Simulation summary

Compound	lab value	Theory	Cell volume per atom [Å^3/atom]
face-centered cubic Y	Y (P63/mmc): volume 33.01 Å³/atom (diffraction)	PET-OMAD-S (machine-learned potential)	30.8